DFT results

compound, symmetry, case, functional, remark, result, measured
MgPb3O, Pm-3m, -, MACE-MPA-0 (machine-learned potential), without LO-TO splitting, top optical phonon 71 cm⁻¹, -
ordered Mg0.125Cd0.5Zn0.375Se, P3m1, -, DFT-r2SCAN, -, volume 26 Å³ per atom, -
TlRhRuTi, F-43m, -, DFT (LDA), without LO-TO splitting, top optical phonon 197 cm⁻¹, -
orthorhombic CaVO3, Pnma, -, DFT-r2SCAN, -, energy of formation -3.0 eV per atom, -
C2I4O2Pt2, C2/c, under biaxial strain of -2.25% in the (001) plane, rVV10, doubtful, mean electron mass 1.71 electron masses, -
Cu4Au5Pd, Cmmm, -, r2SCAN+rVV10, -, density of states within about 0.2 eV of the Fermi level 0.261 states/eV per atom, -
AgBC4N4, P-43m, -0.8% biaxial strain in the (001) plane, DFT (LDA), -, volume 18 Å³ per atom, -
β-mercury sulfide, F-43m, [110] axis strained uniaxially by +2.4%, SevenNet-l3i5 (machine-learned potential), -, volume 27 Å³ per atom, unstrained HgS (F-43m): volume 25.05 Å³/atom (diffraction)
Co2PtCuO4, P2/m, -, SevenNet-l3i5 (machine-learned potential), -, volume 11 Å³ per atom, -
GaPt3Y4, Pmm2, -, r2SCAN+SOC, -, density of states within about 0.2 eV of the Fermi level 0.644 states/eV per atom, -
PdNi2InSb, P3m1, -, PBEsol+DMFT, -, largest lasting moment of a d shell in the paramagnet 0.094 μB; largest instantaneous moment of a d shell 0.982 μB; mass enhancement of the quasiparticles 1.279, -
C6H8Al2O4, P-1, at p = 1.5 GPa, r2SCAN+D3(BJ), -, calculated band gap 3.0 eV, -